According to GGA-PBEsol, Bi1 Er1 Zr1 in P4/nmm (under 6 GPa pressure) (remark: doubtful: the cells may be in different spin or electronic states, so their differences needn't come from the stated change) has a magnetic moment per atom of 0.8 Bohr magnetons per atom. At the PBEsol+SOC level, iron(II) bromide in C2/m (remark: not the ground state) shows a magnetic moment per atom of 0.0 Bohr magnetons per atom. In the lab, FeBr2 (P-3m1) shows a saturation moment per atom of 1.416 μB (in a saturating field, 4.2 K, magnetization above the metamagnetic transition at 3.15 T). At the HSE12 level, Mn3 Sn2 in Pnma (biaxially strained by -0.75% in the (001) plane) shows a magnetic moment per atom of 2.5 Bohr magnetons per atom. At the r2SCAN meta-GGA level, Y2CoNi3Si4 in P-4m2 (+1.5% biaxial strain in the (100) plane) shows a magnetic moment per atom of 0.1 Bohr magnetons per atom.